[r2SCAN+rVV10] Ba2PtH4 (space group Pnma, no. 62): formation energy = -0.69 eV atom⁻¹
[r2SCAN] Na3Ba4O2 (space group P4_2/mnm, no. 136): formation energy = -1.12 eV atom⁻¹
[r2SCAN] CsBaTa2O6F (space group P4/mmm, no. 123): formation energy = -3.23 eV atom⁻¹
[HSE06] GaTiF6 (space group P-1, no. 2): formation energy = -3.22 eV atom⁻¹
[r2SCAN] WNiPt (space group Pmmn, no. 59): formation energy = -0.17 eV atom⁻¹
[r2SCAN+rVV10] KYGeO4 (space group Pnma): formation energy = -2.69 eV atom⁻¹
[r2SCAN] Na4Ca2GeSe2 (space group P-3m1, no. 164): formation energy = -1.08 eV atom⁻¹
[r2SCAN] ErLuNi (space group Pnma): formation energy = -0.32 eV atom⁻¹
[r2SCAN+U] LiCuWO4 (space group R-3, no. 148): formation energy = -1.85 eV atom⁻¹
[r2SCAN] B2 YRh (space group Pm-3m): formation energy = -0.87 eV atom⁻¹; vs lab value: formation enthalpy = -152 kJ/mol (298 K, high temperature calorimetry)
[r2SCAN] Zr15Ge6C10 (space group P-3m1, no. 164): formation energy = -0.92 eV atom⁻¹
[r2SCAN+U] FeTi3O8 (space group Immm, no. 71): formation energy = -2.76 eV atom⁻¹
[r2SCAN] Zr7C4N2S2 (space group P-3m1): formation energy = -1.39 eV atom⁻¹
[HSE06] Zn9GeF20 (space group C2/m): formation energy = -2.43 eV atom⁻¹
[r2SCAN] La2MgPdO6 (space group P2_1/c, no. 14): formation energy = -2.72 eV atom⁻¹
[r2SCAN] CsCa3BiTi3Ta2O16 (space group P-1, no. 2): formation energy = -3.09 eV atom⁻¹
[r2SCAN] Al2Si2O7 (space group Fd-3m, no. 227): formation energy = -2.82 eV atom⁻¹; vs lab value: Al2Si2O7 (metakaolinite): formation enthalpy = -3341 kJ/mol (298 K)
[r2SCAN] Co3Zn4 (space group I4/mmm): formation energy = 0.00 eV atom⁻¹
[r2SCAN] MnCo2Al4 (space group R-3m, no. 166): formation energy = -0.41 eV atom⁻¹
[r2SCAN+rVV10] Mg3C4H4Cl6 (space group P-1): formation energy = -1.20 eV atom⁻¹
[r2SCAN+rVV10] BaTiN2 (space group P4/nmm, no. 129): formation energy = -1.60 eV atom⁻¹
[r2SCAN] Tm4RuPt11 (space group P4/m, no. 83): formation energy = -1.08 eV atom⁻¹
[r2SCAN] Ti3Si2N6 (space group R-3m, no. 166), treated as non-magnetic: formation energy = -1.54 eV atom⁻¹
[r2SCAN] Ti7Si3N9 (space group P3m1, no. 156): formation energy = -1.59 eV atom⁻¹
[r2SCAN] Ti2Ta3Nb2S2 (space group I4/mmm): formation energy = -0.68 eV atom⁻¹
[r2SCAN] CaScHf3N5 (space group C2/m, no. 12): formation energy = -1.96 eV atom⁻¹
[HSE06] KCuNpS3 (space group Cmcm): formation energy = -1.55 eV atom⁻¹
[r2SCAN] VWC2 (space group P6_3/mmc, no. 194): formation energy = -0.24 eV atom⁻¹
[r2SCAN+rVV10] In7AsP6 (space group Cmc2_1, no. 36): formation energy = -0.35 eV atom⁻¹
[r2SCAN] In2Hf7N8 (space group R-3m): formation energy = -1.62 eV atom⁻¹
[r2SCAN] LSAO (space group I4mm, no. 107): formation energy = -3.44 eV atom⁻¹
[r2SCAN] η-MgZn2 (space group P63/mmc): formation energy = -0.17 eV atom⁻¹; vs lab value: formation enthalpy = -41.4 kJ/mol (298 K, acid solution calorimetry)